First-principles data

Task: estimate the DFT-PBEsol result for trigonal HfNb8C8 (P-31m, #162).
Answer: volume 12 Å³/atom

Task: estimate the r²SCAN+rVV10 result for cubic ThSn (Fm-3m, #225).
Answer: energy of formation -0.6 eV/atom

Task: estimate the DFT (r2SCAN) result for tetragonal Hf2CoCuSn2 (P-4m2, #115).
Answer: volume 19 Å³/atom

Experiment gives K7TaAs4 (Pmn21) a band gap of 1.8 eV.
Q: What does hybrid DFT (HSE06) give for orthorhombic K7TaAs4 (Pmn21, #31)?
A: The calculated least direct gap is 1.88 eV and the calculated band gap with spin-orbit coupling is 1.86 eV.

Experimentally, Sr2HoSbO6 (tetragonal) has a density of 6.69 g/cm³.
Task: estimate the DFT (r2SCAN) result for monoclinic Sr2HoSbO6 (P21/c, #14).
Answer: density 6.64 g/cm³ and energy above competing phases -77 meV/atom

Q: What does r²SCAN, for the best-conducting or the mean polarisation give for orthorhombic MgNiSb (Pnma, #62)?
A: The energy of the lowest plasmon for the best-conducting or the mean polarisation is 15.76 eV.

Q: What does DFT (r2SCAN) give for monoclinic LaTiVO6 (Cm, #8)?
A: The density is 4.72 g/cm³, the energy above competing phases is 122 meV/atom and the cohesive energy is 6.55 eV/atom.

Task: estimate the r²SCAN+U result for tetragonal Co3MnO4 (I4/mmm, #139).
Answer: largest atomic moment 4.19 μB, magnetisation 0.00 T and lead of parallel spins over the best other order -64 meV per magnetic atom

Task: estimate the hybrid DFT (HSE06) result for hexagonal LiBeSb (P63mc, #186).
Answer: calculated band gap 1.3 eV

Task: estimate the hybrid DFT (HSE06) result for Be2PdS3 (P-4m2).
Answer: calculated least direct gap 1.47 eV, density 3.87 g/cm³ and energy above competing phases 4 meV/atom

Task: estimate the DFT (r2SCAN) result for cubic double perovskite Sr2CdWO6 (Fm-3m).
Answer: mean electron mass 2.29 m_e

Task: estimate the Boltzmann equation in PET-MAD, on a structure that the potential relaxed and DFT didn't result for K3NaGe4 (Cmcm) (temperature: 300).
Answer: mean lattice thermal conductivity at 300 K by the Boltzmann equation in a learned potential 0.44 W/(m K), lattice thermal conductivity in its best direction at 300 K by the Boltzmann equation in a learned potential 0.54 W/(m K), lattice thermal conductivity in its worst direction at 300 K by the Boltzmann equation in a learned potential 0.37 W/(m K), ratio of the best direction's lattice thermal conductivity to the worst's at 300 K by the Boltzmann equation in a learned potential 1.46, mean lattice thermal conductivity with one isotope of each element at 300 K by the Boltzmann equation in a learned potential 0.44 W/(m K) and mean width of the phonons, as a share of their frequency, at 300 K by the Boltzmann equation in a learned potential 5.6 %

Q: What does hybrid DFT (HSE06) give for trigonal CaMn2Bi2 (P-3m1, #164)?
A: The calculated least direct gap is 1.22 eV.

Task: estimate the PBEsol, fully quasi-harmonic result for TaCoSb (F-43m).
Answer: mean linear thermal expansion at 300 K in the full quasi-harmonic approximation by PBEsol 10.0 10⁻⁶/K

Q: What does anisotropic Eliashberg theory in PBEsol give for rhombohedral CaAcRuIr3 (R3m, #160)?
A: The superconducting temperature by anisotropic Eliashberg theory is 10.0 K.

Q: What does phonons alone in PBEsol, at 300 K give for trigonal CaLu2PbPo2 (P-3m1, #164)?
A: The mean free path of electrons at 300 K is 17.6 nm.

Task: estimate the r²SCAN+rVV10 result for orthorhombic PdPt2CdIn2 (Cmmm, #65).
Answer: density 11.54 g/cm³, energy above competing phases 60 meV/atom, cohesive energy 4.38 eV/atom and states at Fermi level 0.34 per eV per atom

Q: What does DFT (r2SCAN) give for monoclinic La2CdSnO6 (P21/c, #14)?
A: The energy of formation is -2.7 eV/atom.

Task: estimate the DFT (r2SCAN) result for tetragonal YB2C2 (P4/mbm, #127).
Answer: logarithmic mean energy of the phonons that couple in r2SCAN 39.1 meV, London penetration depth without defects in r2SCAN 46 nm, coherence length without defects in r2SCAN 262 nm, spread of the superconducting gap over the Fermi surface in r2SCAN 31 % and product of λ and the phonons' mean square energy in r2SCAN 1471 meV²

Task: estimate the hybrid DFT (HSE06) result for CsAlH4 (I41/amd).
Answer: calculated band gap 5.3 eV

Q: What does DFT (LDA) give for orthorhombic MoAl3B8 (Fmmm, #69)?
A: The reflectance at 58.4 nm by TDDFT is 37.1 %, the reflectance at 30.4 nm by TDDFT is 0.76 %, the depth of absorption at 58.4 nm by TDDFT is 9.7 nm and the depth of absorption at 30.4 nm by TDDFT is 34.2 nm.

Q: What does r²SCAN+rVV10 give for delafossite AgLuO2?
A: The net moment is 0.0 μB/atom.

Task: estimate the DFT (r2SCAN) result for tetragonal Na2FeAgAs2 (P-4m2, #115).
Answer: energy of formation -0.3 eV/atom

Q: What does r²SCAN+rVV10 give for orthorhombic CaAu2 (Imma, #74)?
A: The spin polarisation of the current, negative for the minority spin is 0.0 %, the root-mean-square Fermi velocity is 8.82 10⁵ m/s, the lowest plasma frequency of any direction is 4.58 eV, the resistivity times mean free path is 16.1 10⁻¹⁶ Ω m², the resistivity times mean free path, along the best axis is 12.7 10⁻¹⁶ Ω m² and the resistivity times mean free path, along the worst axis is 22.2 10⁻¹⁶ Ω m².